First-principles data

According to hybrid DFT (HSE06), Sr<sub>2</sub>Co<sub>2</sub>GaGe [P4mm] (with the lattice vectors of Sr<sub>2</sub>Ir<sub>2</sub>GaGe) (remark: doubtful: the cells may be in different spin or electronic states, so their differences needn't come from the stated change) has a lowest optical-branch frequency at the BZ center (negative for an imaginary mode) of -192.3 1/cm.

According to MACE-MPA-0 (machine-learned potential), SrGaP [P4/nmm] has a formation energy per atom of -0.7 eV/atom.

At the DFT (LDA) level, BaAl<sub>2</sub>Se<sub>4</sub> [Ama2] shows an orientationally averaged effective hole mass (harmonic average) of 0.583 m₀.

At the DFT (r2SCAN) level, MgZn<sub>2</sub>Se<sub>3</sub> [P31m] shows a formation energy per atom of -1.0 eV/atom.

According to DFT (LDA), GaAl<sub>3</sub>N<sub>2</sub>P<sub>2</sub> [Pm] (uniaxial [001] strain of +4.5%) has a volume per atom of 15 Å^3/atom.

At the hybrid DFT (HSE06) level, K<sub>2</sub>PoI<sub>6</sub> [I4/m] shows a theoretical E<sub>g</sub> of 2.5 eV.

At the DFT-PBEsol level, ScRhTe [F-43m] (+2.25% biaxial strain in the (001) plane, other dimensions held) (remark: without LO-TO splitting) shows a highest optical phonon frequency at Γ of 214 1/cm.

According to SevenNet-0 (machine-learned potential), In<sub>3</sub>GaP<sub>3</sub>As [R3m] (remark: without LO-TO splitting) has a highest optical phonon frequency at Γ of 333 1/cm.

At the HSE03+SOC level, Ti6NbMoC4 [R3m] shows a volume per atom of 13 Å^3/atom.

According to rVV10, TiSnS<sub>3</sub>Se [Pm] (at 4 GPa) has a distance from titanium to the furthest atom in its first coordination sphere of 2.625 angstrom and a ΔV/V<sub>0</sub> of -8.311 %.

According to hybrid DFT (HSE06), Na2CaHfTe4 [P2/m] ((001) biaxial strain, ε = -2.4%) has a theoretical E<sub>g</sub> of 0.7 eV.

According to DFT-PBEsol, Mg<sub>3</sub>MoAs<sub>4</sub> [Pmn2<sub>1</sub>] (remark: without LO-TO splitting) has a highest optical phonon frequency at Γ of 315 1/cm.

According to vdW-DF-cx, Mg<sub>4</sub>IrCu [I422] (at 2.5 GPa) has a lowest optical-branch frequency at the BZ center (negative for an imaginary mode) of 108.0 1/cm.

According to vdW-DF2, Ru<sub>2</sub>GaP [P4/mmm] has a C13 of 101.0 GPa, a C33 of 266.0 GPa, a C44 of 25.96 GPa, a Poisson's ratio (Hill) of 0.369, a speed of sound (longitudinal, polycrystalline) of 5.075 km s⁻¹ and a polycrystalline shear wave velocity of 2.313 km s⁻¹.

At the hybrid DFT (HSE06) level, Be3ZnSe4 [P-43m] (+1.5% biaxial strain in the (110) plane, other dimensions held) shows a theoretical minimum direct band gap of 3.568 eV.

According to PET-OMat-S (machine-learned potential), ZrCoNiSi<sub>2</sub> [I-4m2] (uniaxial [001] strain of +1%) has a volume per atom of 14 Å^3/atom.

At the HSE06+BSE level, monoclinic indium niobate (shear strain of +3% between the [100] and [010] directions) shows a lowest direct exciton binding energy of 0.564 eV, a lowest bright exciton energy of 4.550 eV and a n at 589 nm including e–h interaction of 2.301.

According to hybrid DFT (HSE06), Ag<sub>2</sub>Al [I4/mmm] has a density of states within about 0.2 eV of the Fermi energy of 0.207 states/eV per atom and an avg. Fermi velocity v<sub>F</sub> of 13.31 10⁵ m/s.

According to r2SCAN0, Y<sub>2</sub>CN<sub>2</sub>O<sub>2</sub> [P-3m1] (shear strain of +4.5% between the [11-20] and [1-100] directions) has a theoretical E<sub>g</sub> of 6.1 eV.

According to SCAN0, Bi2InSe4Cl [C2/m] has a theoretical E<sub>g</sub> of 2.4 eV.

According to DFT (r2SCAN), LaSc2Ga2 [I4/mmm] has a volume per atom of 24 Å^3/atom.

According to rVV10, CaZrTiPt<sub>2</sub> [I-4m2] (remark: doubtful: it includes the strain energy of another functional's geometry) has a formation energy per atom of -0.8 eV/atom.

In the lab, GaSb (F-43m) shows a highest zone-centre phonon of 226 cm⁻¹ (by Raman scattering, on a bulk sample). According to PET-MAD-S 1.6 (machine-learned potential), zincblende gallium antimonide [F-43m] (shear strain of +2.4% between the [001] and [110] directions) (remark: without LO-TO splitting) has a highest optical phonon frequency at Γ of 224 1/cm.

According to DFT (LDA), BaAu<sub>2</sub>P<sub>4</sub> [I4/mmm] (remark: doubtful: it includes the strain energy of another functional's geometry) has a formation energy per atom of -0.4 eV/atom.

At the N12 level, HfPdZn<sub>2</sub> [P4/mmm] shows a density of states within about 0.2 eV of the Fermi energy of 0.570 states/eV per atom and an avg. Fermi velocity v<sub>F</sub> of 5.426 10⁵ m/s.

At the mBEEF level, ScCu<sub>5</sub> [P6/mmm] shows a formation energy per atom of -0.2 eV/atom.

At the DFT (r2SCAN) level, Ca<sub>5</sub>Ga [P4/mmm] shows a bulk resistivity at room temperature of 19 μΩ cm.

According to DFT-PBEsol, VPbO<sub>2</sub> [R-3m] (uniaxial [11-20] strain of -1%) has a lowest optical-branch frequency at the BZ center (negative for an imaginary mode) of 33.06 1/cm.

According to hybrid DFT (HSE06), MgPb<sub>3</sub>Sn<sub>2</sub>Te<sub>6</sub> [P3m1] has a formation energy per atom of -0.5 eV/atom.

According to r2SCAN+D3(BJ), ScInS<sub>3</sub> [P2<sub>1</sub>/m] has a volume per atom of 24 Å^3/atom.

According to r2SCAN+SOC, PdPtAgS<sub>3</sub> [C2/m] (remark: doubtful) has an effective mass of electrons of 0.29 m₀.

At the DFT-PBEsol level, Zn<sub>4</sub>SSe<sub>2</sub>Te [P-4m2] shows a theoretical minimum direct band gap of 1.068 eV.